DFT results

compound; symmetry; case; experimental value; method; remark; result
TaNbP₂; P3m1, No. 156; -; -; PBEsol; -; mean atomic volume 15.7 Å³/atom
PbI₂; -; 2D form, +2% in-plane biaxial strain; -; PBE; -; "energy relative to the unstrained structure 2.580 meV/atom; avg. in-plane σ_2D (tension > 0) 0.334 N/m"
NiMoP2; P63/mmc; -; -; r2SCAN; -; density of states within about 0.2 eV of the Fermi energy 0.277 states/eV per atom
InI; -; 2D form, uniaxial strain ε_yy = +0.5%, y in-plane and ⊥ shortest lattice vector; -; PBE; -; lowest ω_opt(Γ) (< 0 if imaginary) 25.76 cm^-1
cubic HfO2; Fm-3m; -; "HfO2 (P21/c): shear modulus 109.2 GPa (powder, sonic resonance at room temperature); HfO2 (monoclinic, P21/c): Young's modulus 240 GPa (298 K)"; PBE; -; "polycrystalline shear modulus in the Voigt-Reuss-Hill approximation 121.5 GPa; VRH-averaged elastic modulus E 314.4 GPa; C11 585.5 GPa; C12 89.35 GPa; C44 71.98 GPa"
Ba₂YTaF₁₂; C222, No. 21; -; -; LDA; -; mean atomic volume 14.5 Å³/atom
Ba2ZrTiO6; P4mm; started as P4mm; -; PBEsol; -; "a-axis lattice constant 5.747 Å; lattice parameter c 4.180 Å; crystallographic density D_x 6.130 g/cc; mean distance to the closest neighbouring atom 2.139 Å; d_min(Ti–any atom) 1.809 Å"
SiGe₃O₈; C2, No. 5; -; -; SevenNet-l3i5 (machine-learned potential); -; mean atomic volume 15.6 Å³/atom
LuMnNi₄In₂; R-3m, No. 166; (0001) plane strained biaxially by -0.8%; -; PBE; -; "density of states within about 0.2 eV of the Fermi energy 0.585 states/eV per atom; degree of spin polarisation around E_F -21.68 %; maximum local spin moment 3.579 μB; energy relative to the unstrained structure 1.332 meV/atom; average of the two in-plane principal stresses (tension taken as positive) -1.815 GPa"
Ru₆BSi₂; P-62m, No. 189; in the unit cell of Ni₆BSi₂; -; PBE; -; density of states within about 0.2 eV of the Fermi energy 0.710 states/eV per atom
perovskite RbMnF3; Pm-3m; -1.5% biaxial strain in the (001) plane; -; PET-OMat-S+D3(BJ) (machine-learned potential); -; mean atomic volume 15.4 Å³/atom
SnSi₇; P-43m, No. 215; (001) plane strained biaxially by -0.5%; -; PET-OMAD-S (machine-learned potential); without LO-TO splitting; highest Γ-point phonon frequency 480 cm^-1
Hf₂IrAgSn₂; R3m, No. 160; +1.6% axial strain along [1-100] at fixed cross-section; -; SCAN; -; hole effective mass (harmonic mean over directions) 0.373 m0
AlGaAs₂; P-4m2, No. 115; +1.6% equibiaxial strain in (001), other strain components zero; -; HSE06@PBE; -; calculated minimum vertical band gap 1.563 eV
vacancy-ordered double perovskite Cs₂SnCl₆; -; (001) plane strained biaxially by +2.4%; -; GLLB-SC; -; conduction-band effective mass 0.77 m0
La₂Pt₃Pd₃; P-4m2, No. 115; -; -; PET-OMAD-S (machine-learned potential); without LO-TO splitting; highest Γ-point phonon frequency 201 cm^-1
PdPtGe₂; P4mm, No. 99; -; -; PBE; -; calculated band gap 0.00 eV
GaScO3; R3m; -; -; PBEsol; -; "crystallographic density D_x 4.670 g/cc; mean distance to the closest neighbouring atom 2.025 Å; a-axis lattice constant 3.300 Å; lattice parameter c 18.40 Å; mean distance d_avg of the 6 nearest atoms from the Ga site 2.119 Å"
SnSi₄C₅; P3m1, No. 156; -; -; PBEsol; without LO-TO splitting; highest Γ-point phonon frequency 915 cm^-1
V2MoNiSi2; R3m; -; -; PET-OMat-S (machine-learned potential); -; incompressibility 160 GPa
Nb4VC2N3; P-6m2; -; -; PBEsol; -; density of states within about 0.2 eV of the Fermi energy 0.488 states/eV per atom
LaCo2NiIn6; Pmmn; -; -; PBE; -; "a-axis lattice constant 4.452 Å; unit cell dimension b 7.544 Å; lattice parameter c 12.30 Å"
Li2GeMn3O8; Cmc21; -; -; PBE+U; -; "a-axis lattice constant 5.728 Å; unit cell dimension b 10.51 Å; lattice parameter c 9.411 Å"
rocksalt ZnO; -; +2% equibiaxial strain in (111), other strain components zero; -; rigid-ion Morse (force field); -; "energy relative to the unstrained structure 9.858 meV/atom; average of the two in-plane principal stresses (tension taken as positive) 8.287 GPa"